[r2SCAN+rVV10] triclinic Au₂Sc₅F₂₁ (space group P1̄): shear modulus G = 17.9 GPa, Young modulus = 46.2 GPa
[r²SCAN] K2CuBN2 (space group I4/mmm): shear modulus G = 23 GPa, Young modulus = 62 GPa
[r²SCAN] tetragonal Ba₂Al₅Si₃ (space group P4mm), ISPIN = 1: shear modulus G = 28 GPa, Young modulus = 71 GPa
[r²SCAN] hexagonal ordered Ba₀.₅Sr₀.₅Sn₂As₂ (space group P6̄m2), ISPIN = 1: shear modulus G = 29 GPa, Young modulus = 70 GPa
[r²SCAN] rhombohedral Sc₂Be₃Ga (space group R3̄m): shear modulus G = 67.1 GPa, Young modulus = 163 GPa
[r²SCAN] Li2GeTeO6 (space group C2): shear modulus G = 43 GPa, Young modulus = 112 GPa
[r²SCAN] orthorhombic LaAuSn (space group Pnma): shear modulus G = 33 GPa, Young modulus = 83 GPa
[r2SCAN+rVV10] rhombohedral Ba₃N₂ (space group R3̄c): shear modulus G = 10.3 GPa, Young modulus = 28.8 GPa
[r2SCAN+rVV10] SeO2 (space group Ibam): shear modulus G = 12 GPa, Young modulus = 31 GPa
[r²SCAN] alpha-CsCl: shear modulus G = 11 GPa, Young modulus = 27 GPa; vs experiment: shear modulus 10 GPa, Young's modulus 25 GPa
[r²SCAN] orthorhombic MgZnTiO₄ (space group Imma): shear modulus G = 81 GPa, Young modulus = 209 GPa
[r2SCAN+rVV10] tetragonal CsTl₂NbSe₄ (space group I4̄2m): shear modulus G = 7 GPa, Young modulus = 19 GPa
[GGA-PBE] V2CP MAX phase (space group P63/mmc): shear modulus G = 152 GPa, Young modulus = 372 GPa
[GGA-PBE] monoclinic Tb₄Ni₅Ga₃ (space group Pm): shear modulus G = 24.2 GPa, Young modulus = 67 GPa
[r²SCAN] tetragonal WNi₄ (space group I4/m): shear modulus G = 106 GPa, Young modulus = 279 GPa; vs experiment: WNi4 (alloy, Fm-3m): Young's modulus 253 GPa (film, nanoindentation)
[r²SCAN] triclinic Os₂SbAsTe₂ (space group P1̄): shear modulus G = 92 GPa